Task: estimate the LDA result for CdSiN₂ (space group P6̄m2) (in the HgSiN₂ lattice).
Answer: density of states within about 0.2 eV of the Fermi level 0.386 states/eV per atom and mean Fermi velocity 4.067 10⁵ m/s

Q: What does SevenNet-l3i5 (machine-learned potential) give for CuCd₂ZnO₄ (space group P3m1)?
A: The formation energy is -0.9 eV/atom.

Task: estimate the GGA-PBE result for HfZr3O8 (space group P-4m2) (+1.2% uniaxial strain along [001]).
Answer: electron effective mass 0.93 m_e

Task: estimate the PET-OMAD-S (machine-learned potential) result for HfSiC₂ (space group P3m1).
Answer: bulk modulus 169 GPa

Measurements on SnO2 (rutile, P42/mnm) find a band gap of 3.8 eV (powder, UV-vis-NIR diffuse reflectance).
Q: What does r²SCAN give for tin(IV) oxide (space group P3₂21)?
A: The calculated smallest direct gap is 2.364 eV.

Task: estimate the optB88-vdW result for NbWS₃Te (space group Pm) (-1% isotropic strain within the (001) plane) (remark: doubtful).
Answer: density of states within about 0.4 eV of the Fermi level 0.528 states/eV per atom

Q: What does GGA-PBEsol give for Ta3Al2C3Si2 (space group R3m)?
A: The lattice constant a is 3.075 Å, the lattice constant c is 46.63 Å, the density is 8.990 g/cm³, the mean distance to the nearest neighbour is 2.232 Å, the shortest distance from C to its first shell of neighbours is 2.047 Å and the longest distance from C to its first shell of neighbours is 2.252 Å.

Task: estimate the SevenNet-l3i5 (machine-learned potential) result for SrMg₂CO (space group P3m1).
Answer: formation energy -0.7 eV/atom

Task: estimate the GGA-PBEsol result for ordered Mg₁.₅Zn₁.₅Al₂N₄ (space group C2).
Answer: electron effective mass 0.22 m_e

Q: What does optB88-vdW give for rhombohedral elemental bismuth (remark: doubtful: the k-mesh, or the interpolation on it, may be too coarse)?
A: The density of states within about 0.4 eV of the Fermi level is 0.191 states/eV per atom.

Task: estimate the GGA-PBE result for a free-standing 2D crystal of molybdenum(IV) selenide (uniaxial strain εxx = -0.5%, x ∥ shortest lattice vector).
Answer: energy relative to the unstrained cell 0.320 meV/atom and uniaxial stress, positive in tension -0.530 N/m

Experimentally, unstrained FeB (Pnma) has a saturation moment per atom of 0.56 μB (extrapolated to 0 K).
Task: estimate the GGA-PBEsol result for beta-iron monoboride (-0.8% isotropic strain within the (001) plane).
Answer: magnetic moment 0.6 μB/atom

As measured, Ba3Si6N2O12 (P-3) has an optical gap of 5.25 eV (powder, Tauc plot with exponent 1/2, diffuse reflectance).
Q: What does GGA-PBE give for Ba₃Si₆N₂O₁₂ (space group P3̄)?
A: The calculated band gap is 4.9 eV.

Q: What does PBE+D3(BJ) give for TaMo₃S₆Se₂ (space group Pm) (+1% isotropic strain within the (001) plane)?
A: The volume is 19 Å³/atom.

Q: What does r2SCAN+D3(BJ) give for Al2NP (space group P-6m2)?
A: The formation energy is 0.1 eV/atom.

Experimentally, unstrained InTe (I4/mcm) has a band gap of 0.22 eV (polycrystal, optical absorption).
Task: estimate the GGA-PBEsol result for InTe (space group Fm-3m) (-1.2% biaxial strain in the (001) plane).
Answer: calculated band gap 0.0 eV

Task: estimate the GGA-PBE result for Pt₃NiGe₂Si₂ (space group Pm).
Answer: volume 15 Å³/atom

Q: What does GGA-PBEsol give for ordered Mg₀.₂Zn₀.₈O (space group P3m1) (+3% [11̄00] uniaxial strain)?
A: The mean transverse strain is -1.106 %.

Q: What does GGA-PBE give for MnAuNiIn (space group F4̄3m)?
A: The density of states within about 0.4 eV of the Fermi level is 0.561 states/eV per atom, the spin polarisation near the Fermi level is -28.61 % and the largest spin moment on one atom is 3.606 μB.

Task: estimate the LDA result for YGe₂NbO₈ (space group I4̄).
Answer: volume 10 Å³/atom

Task: estimate the WC result for Li2AuIn (space group F-43m).
Answer: calculated band gap 0.0 eV

When unstrained BN (hexagonal, P63/mmc) is measured, the band gap is 5.8 eV (298 K).
Q: What does GW (G0W0 from PBEsol) give for h-BN (space group P63/mmc) (+1.2% biaxial strain in the (0001) plane)?
A: The calculated band gap is 5.0 eV.

Q: What does PET-OMat-S (machine-learned potential) give for ordered In₂.₅Al₀.₅N₂P (space group Cm) (remark: without LO-TO splitting)?
A: The highest zone-center phonon is 635 cm-1.

Task: estimate the PET-MAD-S 1.6 (machine-learned potential) result for wurtzite magnesium selenide.
Answer: volume 26 Å³/atom

Task: estimate the MACE-MPA-0 (machine-learned potential) result for Ta₄NBr (space group P4mm).
Answer: shear modulus (Hill average) 23.61 GPa, Young's modulus (Hill average) 64.58 GPa, elastic constant C11 153.2 GPa, elastic constant C12 51.09 GPa, elastic constant C13 42.52 GPa and elastic constant C33 153.6 GPa

Q: What does r²SCAN give for Sc₂InGaSiO₈ (space group Cm)?
A: The electron effective mass is 0.50 m_e.

Task: estimate the r2SCAN+D3(BJ) result for In6TeSe2S3 (space group Cm) (-1.2% uniaxial strain along [100]).
Answer: calculated smallest direct gap 0.861 eV

Task: estimate the GGA-PBE result for Ta2NbN3 (space group Pmc21) (+1.5% biaxial strain in the (100) plane).
Answer: volume 12 Å³/atom

Task: estimate the Stillinger-Weber (force field) result for HgZnS2 (space group P63mc) (on the lattice of HgZnSe2).
Answer: shear modulus (Hill average) 28.88 GPa, Young's modulus (Hill average) 73.56 GPa, elastic constant C11 96.66 GPa, elastic constant C12 37.16 GPa, elastic constant C13 30.42 GPa and elastic constant C33 97.84 GPa

Q: What does GGA-PBEsol give for CuGaW₂O₈ (space group P2) (+3% isotropic strain within the (001) plane)?
A: The longest distance from W to its first shell of neighbours is 2.058 Å and the strain normal to the (001) plane is -2.325 %.

Task: estimate the SevenNet-l3i5 (machine-learned potential) result for TaCr₂MoCN₃ (space group P3m1).
Answer: elastic constant C11 372.9 GPa, elastic constant C12 193.2 GPa, elastic constant C13 140.7 GPa, elastic constant C33 602.2 GPa and elastic constant C44 -2.10 GPa

Task: estimate the PET-OMAD-S (machine-learned potential) result for ordered Hf₀.₅Zr₀.₂₅Ti₀.₂₅Si (space group Pm) (remark: without LO-TO splitting).
Answer: highest zone-center phonon 411 cm-1